Within rev-vdW-DF2, a neutral N interstitial in Ti2WGe2 in P4/mbm (30-atom cell, from the pure elements) (remark: doubtful: it includes the strain energy of another functional's geometry) is found to have a formation energy of -1.30 eV.
NpIr2 in Fd-3m was studied in PBEsol, where its density of states within about 0.4 eV of the Fermi level equals 2.160 states/eV per atom, its spin polarisation near the Fermi level equals 63.03 % and its largest spin moment on one atom equals 3.284 μB. As measured, NpIr2 (Fd-3m) has an ordered moment of 0.6 μB (polycrystal, for Np, 237Np Mössbauer hyperfine field).
monoclinic Si8C2Sn3Ge3 in No. 5 was studied in r²SCAN, where its volume equals 19.9 Å³/atom.
Within HSE06, orthorhombic ZrCoSi(001) in No. 62 (slab thickness = 17.6 Å) is found to have a theoretical band gap of 0.00 eV.